Q: What does QSGW with the vertex give for wurtzite-derived N4WZn3?
A: The QP energy gap at the vertex-corrected QSGW level is 4.25 eV and the Eg^dir (QSGW + vertex) is 4.48 eV.
In experiments on it, the band gap is 4.0 eV (powder, diffuse reflectance).

Q: What does QSGW with the vertex give for GaP?
A: The QP energy gap at the vertex-corrected QSGW level is 2.45 eV and the Eg^dir (QSGW + vertex) is 2.96 eV.
In the lab, it shows a band gap of 2.26 eV (300 K) and a smallest direct gap of 2.78 eV (zincblende, 300 K, at zone centre).